First-principles data

| crystal | symmetry | theory | bulk modulus [GPa] | experiment |
|---|---|---|---|---|
| chalcopyrite zinc silicon diphosphide | I-42d | vdW-DF2 | 70 | bulk modulus 97.5 GPa (powder) |
| otavite (cadmium(II) carbonate) | R-3c | r²SCAN, Reuss's bound, as under hydrostatic pressure | 100 | bulk modulus 98 GPa (powder, 295 K, X-ray P-V data to 7.3 GPa) |
| antifluorite dimagnesium plumbide | - | r²SCAN+D3 | 44 | bulk modulus 38.6 GPa |
| fcc Ir | Fm-3m | PET-OMat, Reuss's bound at 300 K, on a structure that the potential relaxed and DFT didn't | 327 | bulk modulus 355 GPa (fcc, 300 K) |
| Mg48Si34O85(OH)62 | Pm | B3LYP | 60 | - |
| BaB6 (barium boride) | Pm-3m | B3LYP | 145 | - |
| zinc-blende cuprous bromide | - | rev-vdW-DF2 | 48 | bulk modulus 38.7 GPa |
| LaNiO2 | P4/mmm | PBE+D3 | 155 | - |
| GGG garnet | - | rVV10 | 154 | bulk modulus 168 GPa (garnet, single crystal, from measured elastic constants, Brillouin scattering) |
| ZnCr2O4 | Fd-3m | r²SCAN0 | 214 | bulk modulus 183.1 GPa (spinel) |
| scheelite-type lead(II) molybdate | - | r²SCAN0 | 78 | bulk modulus 64 GPa (scheelite type, high-pressure unit-cell compression) |
| BeTe | F-43m | r²SCAN, Reuss's bound at 300 K | 57 | bulk modulus 66.8 GPa (zinc blende (B3), powder, 300 K) |
| orthorhombic lanthanum gallium oxide | - | rev-vdW-DF2, under hydrostatic pressure | 163 | bulk modulus 172 GPa (isothermal equation of state from diffraction to 2.2 GPa) |
| Mn3Sn | P63/mmc | HSEsol | 71 | bulk modulus 64.5 GPa (hexagonal kagome, antiferromagnetic, single crystal, 300 K, resonant ultrasound spectroscopy) |
| Rh (metallic rhodium) | - | r²SCANh | 296 | bulk modulus 270.4 GPa (300 K) |
| rock-salt europium(II) selenide | Fm-3m | rVV10 | 48 | bulk modulus 48 GPa (cubic) |